HSE06 hybrid DFT run on ordered InSe₀.₅S₀.₅ in R3m, rhombohedral, two-dimensional structure, 3 layers thick finished: computed smallest direct gap = 1.815 eV
HSE06 hybrid DFT run on La2O2Te in I4/mmm, (101) surface, 3.9 Å film finished: computed smallest direct gap = 2.602 eV
HSEsol run on InGa2As3 in Imm2 finished: computed smallest direct gap = 0.773 eV
r2SCAN+rVV10 run on In3Ga3Se5Te in Cm, sheet, 2 layers finished: computed smallest direct gap = 1.568 eV
HSE06 hybrid DFT run on Zr2SnPtS8 in C2/m, sheet, 1 layer finished: computed smallest direct gap = 1.752 eV
PBE+D3(BJ) run on 1T-platinum diselenide, two-dimensional structure, 2 layers thick finished: computed smallest direct gap = 0.777 eV
DFT (PBEsol) run on ordered LiGaSe₁.₅S₀.₅(010) in Cm, monoclinic, 9.8 Å thick film finished: computed smallest direct gap = 1.033 eV
DFT-LDA run on ordered Ga₀.₈Al₀.₂P₀.₄As₀.₆(100) in I4̄m2, tetragonal, 5.9 Å thick film finished: computed smallest direct gap = 0.638 eV
DFT-LDA run on Sn₂Sb₂Se₅(010) in Cm, monoclinic, 11.8 Å thick film finished: computed smallest direct gap = 0.887 eV
DFT (PBE) run on Hg2ZnSSe2 in Cm, (010) surface, 6.3 Å film finished: computed smallest direct gap = 1.046 eV
HSE06@PBE run on monoclinic InSe in C2/m, sheet, 2 layers finished: computed smallest direct gap = 2.300 eV [measured: bulk InSe (rhombohedral, R3m): smallest direct gap = 1.35 eV]
HSE06 hybrid DFT run on ScGeBiTe₄ in R3m, rhombohedral finished: computed smallest direct gap = 1.116 eV
rVV10 run on ordered Sn₀.₅Ge₀.₅S in Pmc2₁, orthorhombic, two-dimensional structure, 5 layers thick (remark: doubtful: the gap is so narrow that the bands may be crossed or inverted) finished: computed smallest direct gap = 0.429 eV
DFT (PBEsol) run on SrBiO2Cl in Cmcm, (100) surface, 11.4 Å film finished: computed smallest direct gap = 1.563 eV [measured: bulk SrBiO2Cl (Cmcm): band gap = 3.5 eV (powder)]
DFT (PBE) run on PbK₂SiTe₄(010) in C2/m, monoclinic, 8.4 Å thick film finished: computed smallest direct gap = 1.266 eV
PW91 run on ordered Ge₀.₅Si₀.₅O₂(001) in P2₁, monoclinic, 21.1 Å thick film finished: computed smallest direct gap = 2.674 eV
PBE+D3(BJ) run on β-Ga2O3 in C2/m finished: computed smallest direct gap = 2.216 eV [measured: smallest direct gap = 4.76 eV (β, monoclinic)]
HSE06@PBE run on SnS2 in Fd-3m, (001) surface, 10.5 Å film finished: computed smallest direct gap = 1.824 eV [measured: bulk SnS2 (CdI2 type (C6), P-3m1): smallest direct gap = 2.88 eV (direct transition, optical absorption)]
DFT (PBEsol) run on r-BN in R3m, sheet, 5 layers finished: computed smallest direct gap = 3.984 eV [measured: BN (hexagonal (layered), P63/mmc): smallest direct gap = 6.42 eV (film, 300 K, photocurrent excitation spectroscopy)]
HSE06 hybrid DFT run on KO₃Cl, slab model of the (010) surface, approximately 11 Å thick, with S on the outermost O sites finished: computed smallest direct gap = 4.713 eV
r2SCAN meta-GGA run on corundum-type indium(III) oxide finished: computed smallest direct gap = 1.836 eV [measured: In2O3 (cubic, Ia-3): band gap = 2.8 eV]
HSE06 hybrid DFT run on Al₂CTe, slab model of the (112̄0) surface, approximately 7 Å thick, indexed in the ordered unit cell, with Se on the outermost Te sites finished: computed smallest direct gap = 1.668 eV
HSE03 run on titania-II in Pbcn, orthorhombic finished: computed smallest direct gap = 3.814 eV [measured: TiO2 (anatase, I41/amd): smallest direct gap = 3.5 eV]
HSE06@PBE run on AlGa₅N₆(101̄0) in P31m, trigonal, 9.5 Å thick film finished: computed smallest direct gap = 3.272 eV